{"formula": "4H-Ag", "sg": "P63/mmc", "case": "-0.75% uniaxial strain along [1-100]", "xc": "GGA-PBEsol", "cell volume per atom [A^3/atom]": 16.6, "experiment": "unstrained Ag (P63/mmc): volume = 18.04 Å³/atom (diffraction)"}
{"formula": "In3TlSb2Bi2", "sg": "Cm", "xc": "LDA", "remark": "doubtful", "density of states within about 0.2 eV of the Fermi energy [states/eV per atom]": 0.059}
{"formula": "CsGaOSe", "sg": "Pmm2, orthorhombic", "case": "1.5 GPa", "xc": "GGA-PBEsol", "largest Se–ligand distance in the first coordination shell [Å]": 2.405, "volumetric strain [%]": -3.327}
{"formula": "ordered Hf0.5Ti0.5O2", "sg": "I-4m2, tetragonal", "case": "+2% uniaxial strain parallel to [001]", "xc": "PET-OMAD-S (machine-learned potential)", "remark": "without LO-TO splitting", "top zone-centre optical mode [cm⁻¹]": 680}
{"formula": "SrSc2NbO6", "sg": "R32, rhombohedral", "case": "4.5 GPa", "xc": "GGA-PBEsol", "lattice parameter a [Å]": 5.587, "lattice constant c [Å]": 13.41, "mass per unit volume [g cm⁻³]": 5.035, "average nearest-neighbor distance ⟨d_NN⟩ [Å]": 1.994, "minimum first-shell distance around Sc [Å]": 1.977, "largest Sc–ligand distance in the first coordination shell [Å]": 2.182}
{"formula": "V2NbTa2C5", "sg": "Cm, monoclinic", "case": "shear strain of +3.6% between the [100] and [010] directions", "xc": "PET-MAD-S 1.6 (machine-learned potential)", "strain energy E_s [meV atom⁻¹]": 9.139, "shearing stress (τ) [GPa]": 7.912}
{"formula": "Hf5ZrN6", "sg": "P-62m, hexagonal", "case": "+0.75% uniaxial strain parallel to [0001]", "xc": "r2SCAN+SOC", "density of states within about 0.4 eV of the Fermi energy [states/eV per atom]": 0.255}
{"formula": "Zr2CrRe2B6", "sg": "C2/c", "xc": "GGA-PBE", "ΔH_f [eV per atom]": -0.54}